{"formula": "CoNiB2", "sg": "#31", "xc": "PBE", "V/N [Å3/atom]": 7.9}
{"formula": "SnO2", "sg": "P3121", "experimental value": "SnO2 (P42/mnm): volume 11.92 Å³/atom (diffraction)", "xc": "PBE", "V/N [Å3/atom]": 18.3}
{"formula": "Cd4S3Se", "sg": "P3m1", "xc": "r²SCAN+D4", "V/N [Å3/atom]": 25.9}
{"formula": "manganese sulfide", "sg": "#194", "case": "[11-20] axis strained uniaxially by -2.4%", "experimental value": "unstrained MnS (F-43m): volume 21.95 Å³/atom (diffraction)", "xc": "PBE", "V/N [Å3/atom]": 15.8}
{"formula": "Ta3SbS10", "sg": "P4mm", "xc": "PBE", "V/N [Å3/atom]": 38.8}
{"formula": "ZrHfN", "sg": "#65", "case": "-2.4% (100) biaxial strain", "xc": "PBE", "V/N [Å3/atom]": 15.4}
{"formula": "BaInO2I", "sg": "Cmcm", "xc": "SevenNet-0 (machine-learned potential)", "V/N [Å3/atom]": 26.8}
{"formula": "Ir3Nb", "sg": "#221", "experimental value": "volume 14.75 Å³/atom (diffraction)", "xc": "PBE", "V/N [Å3/atom]": 15.0}
{"formula": "WHfO5", "sg": "#31", "xc": "PBEsol", "V/N [Å3/atom]": 14.2}
{"formula": "SnRu3C", "sg": "#221", "xc": "r2SCAN", "V/N [Å3/atom]": 13.5}
{"formula": "WMoSSe3", "sg": "P3m1", "case": "-0.75% biaxial strain in the (0001) plane", "xc": "GFN1-xTB (tight binding)", "V/N [Å3/atom]": 18.5}
{"formula": "vanadium aluminum carbide MAX phase", "xc": "PET-OMat-S (machine-learned potential)", "V/N [Å3/atom]": 12.0}